Calculated properties

Within r²SCAN, Pd6ScTe (No. 123) is found to have a lattice constant a of 4.005 Å, a lattice constant c of 8.074 Å, a density of 10.40 g/cm³ and a mean distance to the nearest neighbour of 2.812 Å.
Mo3Ta4 (No. 12) (biaxially strained by +1% in the (001) plane) was studied in r²SCAN, where its lattice constant a equals 10.44 Å, its lattice constant b equals 3.257 Å, its lattice constant c equals 7.103 Å, its density equals 14.03 g/cm³, its mean distance to the nearest neighbour equals 2.760 Å and its shortest distance from Mo to its first shell of neighbours equals 2.753 Å.
Al3Mn4Hf2 (No. 164) (FM) was studied in PBEsol, where its lattice constant a equals 4.269 Å, its lattice constant c equals 7.890 Å, its density equals 8.771 g/cm³ and its mean distance to the nearest neighbour equals 2.473 Å.
Within r2SCAN+D3(BJ), PtHfS4 (No. 1) (P = 6 GPa) is found to have a lattice constant a of 6.443 Å, a lattice constant b of 6.774 Å, a lattice constant c of 10.66 Å, a density of 7.557 g/cm³, a mean distance to the nearest neighbour of 2.406 Å and a shortest distance from Hf to its first shell of neighbours of 2.428 Å.
NiPt2Fe2Mn (No. 123) was studied in r²SCAN (remark: not the ground state), where its lattice constant a equals 2.749 Å, its lattice constant c equals 10.67 Å, its density equals 12.67 g/cm³ and its mean distance to the nearest neighbour equals 2.599 Å.
C14H14N4O4 (No. 2) was studied in HSE06+D3, where its lattice constant a equals 4.674 Å, its lattice constant c equals 8.961 Å, its density equals 1.477 g/cm³, its mean distance to the nearest neighbour equals 1.133 Å and its longest distance from H to its first shell of neighbours equals 1.093 Å.
Within r²SCAN, Pt4Pd5 (I4/mmm) (at 4 GPa) is found to have a lattice constant a of 9.913 Å, a lattice constant c of 2.748 Å, a density of 16.14 g/cm³, a mean distance to the nearest neighbour of 2.701 Å, a shortest distance from Pd to its first shell of neighbours of 2.701 Å and a longest distance from Pd to its first shell of neighbours of 2.748 Å.
Rh5Pd3Mo (No. 44) was studied in r²SCAN, where its lattice constant a equals 3.827 Å, its lattice constant b equals 8.187 Å, its lattice constant c equals 8.162 Å, its density equals 12.08 g/cm³ and its mean distance to the nearest neighbour equals 2.669 Å.
Within r²SCAN, Nb3B4 (No. 71) (biaxially strained by +0.8% in the (010) plane) is found to have a lattice constant a of 3.169 Å, a lattice constant b of 3.284 Å, a lattice constant c of 14.21 Å, a density of 7.232 g/cm³, a mean distance to the nearest neighbour of 2.080 Å and a shortest distance from Nb to its first shell of neighbours of 2.374 Å. Measurements on Nb3B4 (Immm) find a = 3.137, b = 3.305, c = 14.82 Å (diffraction, on the paper's own axes). Measurements on unstrained Nb3B4 (orthorhombic, Immm) find a density of 7.28 g/cm³ (theoretical density from lattice).
Within r²SCAN, GaInCo4Y4 (No. 5) (FM) is found to have a lattice constant a of 9.492 Å, a lattice constant b of 5.426 Å, a lattice constant c of 7.720 Å, a density of 6.703 g/cm³, a mean distance to the nearest neighbour of 2.563 Å and a β of the conventional cell of 104.8 °.
SnFeAg2S4 (No. 42) (biaxially strained by -2% in the (001) plane) was studied in PBEsol, where its lattice constant a equals 7.604 Å, its lattice constant b equals 7.605 Å, its lattice constant c equals 11.90 Å, its density equals 5.004 g/cm³, its mean distance to the nearest neighbour equals 2.327 Å and its shortest distance from Fe to its first shell of neighbours equals 2.237 Å. Experiment gives unstrained SnFeAg2S4 (hocartite, I-42m) a density of 4.77 g/cm³ (calculated for ideal formula, X-ray cell).
Within r²SCAN, Mn3Se4 (No. 227) is found to have a lattice constant a of 10.73 Å, a density of 5.171 g/cm³ and a mean distance to the nearest neighbour of 2.526 Å.
Al5P3As2 (No. 5) was studied in r²SCAN, where its lattice constant a equals 12.41 Å, its lattice constant b equals 5.553 Å, its lattice constant c equals 8.777 Å, its density equals 2.932 g/cm³, its mean distance to the nearest neighbour equals 2.388 Å and its β of the conventional cell equals 135.0 °.
Within r²SCAN, CaPtGa6 (P4/mmm) (+1% biaxial strain in the (001) plane) is found to have a lattice constant a of 4.337 Å, a lattice constant c of 8.085 Å, a density of 7.135 g/cm³, a mean distance to the nearest neighbour of 2.627 Å, a shortest distance from Ca to its first shell of neighbours of 3.298 Å and a longest distance from Ca to its first shell of neighbours of 3.427 Å.
Within r²SCAN, inverse Heusler GaFeTi2 (+1.2% strain applied along the [111] axis) is found to have a lattice constant a of 6.044 Å, a density of 6.659 g/cm³, a mean distance to the nearest neighbour of 2.603 Å, a shortest distance from Fe to its first shell of neighbours of 2.595 Å, a longest distance from Fe to its first shell of neighbours of 2.685 Å and a mean transverse strain of -0.446 %.
Ti2TaC (P63/mmc) (at 10 GPa) was studied in r²SCAN, where its lattice constant a equals 2.951 Å, its lattice constant c equals 14.39 Å, its density equals 8.837 g/cm³, its mean distance to the nearest neighbour equals 2.297 Å, its shortest distance from Ti to its first shell of neighbours equals 2.082 Å and its longest distance from Ti to its first shell of neighbours equals 2.082 Å.